Computed values

At the r²SCAN+rVV10 level, Na<sub>2</sub>Cd<sub>3</sub>Cl<sub>8</sub> (R-3m, rhombohedral) shows a volume per atom of 25.3 Å³ per atom.
At the optB86b-vdW level, Pm<sub>2</sub>SnI<sub>2</sub> (R-3m, rhombohedral) shows an interlayer slip barrier per unit area of 1.47 meV/Å².
At the DFT-r2SCAN level, the (10-1) surface of LaIr3B2 (C2/m) shows an E<sub>surf</sub> of 1.47 J m⁻².
At the PET-MAD (on structures that it relaxed, not DFT) level, the (110) surface of SrCoN (Cmcm) shows a MLIP activation barrier E<sub>a</sub> for NH<sub>3</sub> dissociation from the gas phase at MLIP-optimized geometries of 0.00 eV and a dissociation barrier of adsorbed NH<sub>3</sub> (MLIP, on MLIP-relaxed structures) of 0.51 eV.
As measured, BiSI (Pnma) has a band gap of 1.63 eV (band-edge photoluminescence peak at room temperature). At the r²SCAN+rVV10 level, BiSI (P3m1) shows a calculated E<sub>gap</sub> of 1.69 eV.
At the VASP (PBEsol with hybrid band edges) level, beryllium-doped BAs containing 10 mol% BP, with a dopant concentration of 10^18.75 cm⁻³, after growth in 10^−3 bar of hydrogen at 900 °C and anion share 0.5 followed by annealing at 575 °C (remark: in holes, at the solubility limit) shows a doping limit in cm⁻³ (log10) of 19.13.
At the r²SCAN+rVV10 level, CsCu<sub>3</sub>S<sub>2</sub> (P-3m1, trigonal) shows a heat of formation of -0.59 eV per atom.
At the DFT-r2SCAN level, Tl<sub>7</sub>Se<sub>2</sub>Br<sub>3</sub> (P2<sub>1</sub>/m, monoclinic) shows a heat of formation of -0.69 eV per atom.
At the DFT-r2SCAN level, KCdPO<sub>4</sub> (Cc, monoclinic) shows a magnetic moment per atom of 0.00 Bohr magnetons per atom.
At the r²SCAN+rVV10 level, the (0001) face of ScZr<sub>2</sub>Po<sub>6</sub> (P-31m, trigonal) shows a work function of 5.07 eV.
According to PET-MAD (on structures that it relaxed, not DFT), the (10-10) face of CaNi<sub>2</sub>Zn<sub>3</sub> (P6/mmm, hexagonal) has a MLIP activation barrier E<sub>a</sub> for NH<sub>3</sub> dissociation from the gas phase at MLIP-optimized geometries of 0.20 eV and a dissociation barrier of adsorbed NH<sub>3</sub> (MLIP, on MLIP-relaxed structures) of 0.95 eV.
Experiment gives ThSi2 (I41/amd) a band gap of 0 eV (a metal, no gap). According to r²SCAN+rVV10, α-ThSi<sub>2</sub> (non-spin-polarized) has a calculated E<sub>gap</sub> of 0.00 eV.
According to r²SCAN+rVV10, Hg<sub>2</sub>CdZnS<sub>4</sub> (P-4m2, tetragonal) has a magnetic moment per atom of 0.00 Bohr magnetons per atom.
According to DD-r²SCANH, alpha-NaAlO<sub>2</sub> has a calculated E<sub>gap</sub> of 9.10 eV.
Measurements on ZrO2 (monoclinic, P21/c) find a mean surface energy of 2.9 J/m² (surface enthalpy, hydrated surface, averaged over facets, calorimetry on nanoparticles). At the r²SCAN+rVV10 level, the (331) surface of cubic ZrO2 (Fm-3m) shows an E<sub>surf</sub> of 1.47 J m⁻².
In experiments on CeAs (Fm-3m), the formation enthalpy is -68.9 kcal/mol (NaCl structure). At the DFT-r2SCAN level, CeAs (Fm-3m, cubic) shows a heat of formation of -1.75 eV per atom.